First-principles data

[DFT-PBEsol] HgCu [R-3m]: atomic volume = 15.7 Å³ per atom
[PBEsol+D3] Li2CdGeSe2Te2 [Fmm2], +2% biaxial strain in the (010) plane: atomic volume = 26.9 Å³ per atom
[DFT-r2SCAN] GaNbO4 [Pnc2] (remark: without LO-TO splitting): highest optical phonon frequency at Γ = 854 1/cm
[DFT-r2SCAN] cubic ZnS, under uniaxial strain of +3% in the [110] direction, other dimensions fixed: mean nearest-neighbour distance = 2.347 Å, minimum first-shell distance around S = 2.347 Å, longest S bond length in the first coordination shell = 2.365 Å
[r2SCAN+D3(BJ)] AgNa2LaI6 [R3] (remark: doubtful): reciprocal of the direction-averaged inverse hole effective mass = 1.614 m0
[DFT-PBEsol] Ag2SnPbBr6 [Cm], +1% (001) biaxial strain: atomic volume = 35.2 Å³ per atom
[DFT-HSE06] Pb5GeTe6 [C2/m] (remark: doubtful): effective mass of electrons = 0.14 m0
[PET-OMAD-S+D3(BJ) (machine-learned potential)] CH2N4 [P1]: minimum optical phonon frequency ω_min at the Γ point (imaginary modes negative) = 131.8 1/cm
[PET-OMAD-S (machine-learned potential)] Y3PdAg2 [P-3m1]: atomic volume = 22.1 Å³ per atom
[DFT (LDA)] Y2In2Se3S3 [Cm]: reciprocal of the direction-averaged inverse hole effective mass = 0.522 m0
[DFT-r2SCAN] InGaAlBAs3N [P1]: polycrystalline shear modulus in the Voigt-Reuss-Hill approximation = 54.40 GPa, VRH Young's modulus = 137.0 GPa, highest phonon frequency at q = 0 for the cell used in the calculation = 814.2 1/cm, mixing enthalpy with respect to I-4 InGaAlBAs4 and I-4 InGaAlBN4 = 116.9 meV per atom, Voigt-Reuss-Hill Poisson ratio ν_VRH = 0.259, v_L (polycrystal) = 5.625 km/s
[DFT-PBEsol] carobbiite (KF), +1.6% (111) biaxial strain: atomic volume = 19.0 Å³ per atom [observed: unstrained KF (Fm-3m): volume = 19.11 Å³/atom (diffraction)]
[AM05] ZnIn2SnN4 [I-4]: atomic volume = 14.5 Å³ per atom
[DFT-r2SCAN] W2Ru2CuAl3 [P4mm]: atomic volume = 14.5 Å³ per atom
[DFT-PBEsol] HfNb2N [P4/nmm], +3% biaxial strain parallel to (001), zero out-of-plane strain (remark: without LO-TO splitting): highest optical phonon frequency at Γ = 539 1/cm
[DFT-r2SCAN] CsK2ScP2O8 [P-3m1], -2.4% strain applied along the [11-20] axis: minimum optical phonon frequency ω_min at the Γ point (imaginary modes negative) = 37.88 1/cm, average high-frequency dielectric constant = 2.841, static refractive index n(0) averaged over directions = 1.686
[SevenNet-0 (machine-learned potential)] SrCd2O3 [Immm]: minimum optical phonon frequency ω_min at the Γ point (imaginary modes negative) = -120.7 1/cm
[DFT-PBEsol] ZnPb2Se3 [P-3m1]: electronic density of states near the Fermi level (within about 0.2 eV) = 0.027 states/eV per atom, polycrystalline shear modulus in the Voigt-Reuss-Hill approximation = 15.63 GPa, VRH Young's modulus = 43.18 GPa, C11 = 73.60 GPa, C12 = 55.72 GPa, C13 = 49.39 GPa
[r2SCAN+D4] rhombohedral InSe: atomic volume = 29.8 Å³ per atom
[SCAN+rVV10] InSb-I: calculated electronic band gap = 0.00 eV [observed: band gap = 0.24 eV (zinc blende)]
[MS-PBEl] Li2CaOTe [P4/mmm]: atomic volume = 18.0 Å³ per atom
[DFT (LDA)] Zn3Al3SbAs2Se3 [Cm]: effective mass of electrons = 0.11 m0
[HSEsol] CmNi2 [Fd-3m]: magnetic moment per atom = 0.00 μB per atom
[r2SCAN+SOC] AlB5P5As [Pm], -1% strain applied along the [010] axis: electronic density of states near the Fermi level (within about 0.4 eV) = 0.059 states/eV per atom, strain energy per atom = 1.266 meV per atom, σ (uniaxial, tension positive) = -2.866 GPa